| crystal | symmetry | system | measured | functional | remark | result |
|---|---|---|---|---|---|---|
| AlCu5Pt4 | P-1, No. 2 | - | - | EAM (force field) | - | Voigt–Reuss–Hill shear modulus 43.02 GPa; E_VRH 118.6 GPa; Poisson's ratio (Voigt–Reuss–Hill average) 0.379; longitudinal acoustic velocity (polycrystalline average) 3.897 km/s; S-wave velocity of the polycrystalline material 1.722 km/s; θ_D from elastic constants 246.9 K |
| Ga5In3P2As6 | P1, No. 1 | neutral missing P atom (site 2 of 2), 32-atom cell, chemical potentials of the pure elements | - | DFT (PBEsol) | - | ΔE_f 2.5 eV |
| MgPt2Ga | I4/mmm | Zn substituting for Mg, 1 in 8 | - | DFT (PBEsol) | - | density of electronic states g(E) within roughly 0.4 eV on either side of the Fermi level 0.249 states/eV per atom |
| In2Ga2P3As | R3m | neutral P vacancy (site 3 of 6), 48-atom cell, from the pure elements | - | DFT (PBEsol) | - | ΔE_f 2.5 eV |
| SnScY | P4/nmm, No. 129 | - | - | DFT (PBEsol) | - | enthalpy of formation -0.7 eV atom⁻¹ |
| AlCoSi | P21/m, No. 11 | neutral Co-on-Si antisite, 36-atom cell, chemical potentials of the pure elements | - | r2SCAN+rVV10 | doubtful: it includes the strain energy of another functional's geometry | ΔE_f 1.3 eV |
| Ca2TaPt3Si4 | P-4m2 | neutral Si vacancy (site 2 of 3), 40-atom cell | - | r2SCAN+rVV10+SOC | - | density of electronic states g(E) within roughly 0.4 eV on either side of the Fermi level 0.427 states/eV per atom |
| beta-Li3PO4 | - | substitutional N on the O site (site 3 of 3), 1 of 16 replaced | undoped Li3PO4 (Pnma): optical gap 8.16 eV (single crystal, 293 K, optical absorption edge at K = 100 cm-1) | DFT (PBEsol) | - | theoretical widest band gap in the vicinity of the Fermi level 4.348 eV; theoretical energy gap between occupied and unoccupied states 0.474 eV |
| CuV5Si2 | P-4m2, No. 115 | - | - | DFT (PBEsol) | - | theoretical electronic band gap 0.0 eV |
| eldfellite (FeNaS2O8) | - | neutral missing S atom, supercell size: 36 atoms | - | r2SCAN meta-GGA | not the ground state | highest spin moment of any atom 4.063 μB |
| Ga3RhSr | I4mm, No. 107 | neutral missing Ga atom (5-fold site), supercell size: 25 atoms | - | rMS-RPBEl | - | density of electronic states g(E) within roughly 0.4 eV on either side of the Fermi level 0.525 states/eV per atom |
| AuBa (100) | Pnma, No. 62 | film 8.3 angstroms in thickness | - | DFT (PBEsol) | - | electron work function 2.0 eV |
| InTa4 (100) | C2/m, No. 12 | film 6.8 angstroms in thickness | - | DFT (PBEsol) | doubtful: the cells may differ in a second way, such as a distortion that only some of them made, so their differences needn't come from the stated change | density of electronic states g(E) within roughly 0.2 eV on either side of the Fermi level 1.417 states/eV per atom |
| RhLaMgSi2 (100) | I-4m2, No. 119 | film 10.3 angstroms in thickness | - | r2SCAN+SOC | - | electron work function 3.7 eV |
| Ag2BeSiSe4 | I-4, No. 82 | substitutional Mn on the Ag site (site 1 of 2), Mn doping level: 6.25% | - | DFT (PBEsol) | doubtful: the moment doesn't fit the electron count, so bands are partly filled on this k-mesh | cell spin magnetic moment 4.25 μB; highest spin moment of any atom 3.790 μB |
| Ir2ZnAl | Fm-3m | (110) surface, 6.3 Å film | - | r2SCAN+SOC | - | electron work function 4.9 eV |